PBE+D3(BJ) predicts that a two-dimensional (2D) nanosheet of Al$_2$SeS [R3m, rhombohedral] (4-layer) has an energy of cleavage of 0.29 J m⁻².

PET-OMat-S (machine-learned potential) predicts that the m-HfO$_2$ (010) surface (10.3 Å thick) has a surface energy σ of 2.44 J m⁻².

PBEsol predicts that BaCaTi$_2$O$_6$ [P4/mmm, tetragonal] has a calculated band gap of 1.77 eV.

LDA gives a substitutional silver impurity at the zinc site (site 2 of 2) in MgZnO$_2$ [C2/m, monoclinic] (substitution level 1/9) a M$_{tot}$ per cell of 1 μB and a largest atomic spin magnetic moment of 0.359 μB.

MACE-MPA-0 (machine-learned potential) predicts that the CdZnS$_2$ (11-20) surface [R3m, rhombohedral] (7.9 Å thick) has a surface energy σ of 0.31 J m⁻².

PBE gives NiH [Fm-3m, cubic] a DOS near E$_F$ (about ±0.4 eV) of 0.488 states/eV per atom.

GLLB-SC predicts that α-Ga$_2$O$_3$ has a calculated minimum direct band gap of 5.055 eV. When Ga2O3 (R-3c) is measured, the smallest direct gap is 5.3 eV (α (corundum)).

PBE gives WO3 [R-3c] a formation energy per atom of -2.14 eV atom⁻¹. As measured, WO3 (P21/c) has a formation enthalpy of -842.9 kJ/mol.

PBE predicts that Na$_4$PdPtAs$_4$ [C2/m, monoclinic] has an average volume per atom of 23.3 Å³ per atom.

PBE gives Hg substituting for Sc in a sheet of GeSc2Te4 (1 in 8) (remark: doubtful) a work function of 5.41 eV.

r²SCAN+rVV10 gives a substitutional arsenic impurity at the tellurium site (site 3 of 7) in Mo$_4$SeTe$_7$ [P3m1, trigonal] (substitution level 1/21) a ΔE$_{sub}$ of 0.66 eV.

PBEsol predicts that Ta$_2$NbN$_3$ [P-62c, hexagonal] has a cell length a of 5.185 angstrom and a lattice constant c of 5.789 angstrom.

HSE06@PBE gives the (11-20) surface of CdMgSSe [R3m] (4.2 Å film) an E$_{vac}$ − E$_{VBM}$ of 6.86 eV.

r2SCAN predicts that the Pt$_2$Ga$_3$ (0001) surface [P-3m1, trigonal] (15.8 Å thick) has a work function of 4.50 eV.

PBE gives Ni$_2$GeSi [Pmc2$_1$, orthorhombic] an average volume per atom of 13.0 Å³ per atom.

LDA gives a substitutional titanium impurity at the antimony site (site 1 of 2) in GeSb$_2$Se$_4$ [R3m, rhombohedral] (25% Ti substitution) a calculated HOMO-LUMO gap of 0.000 eV.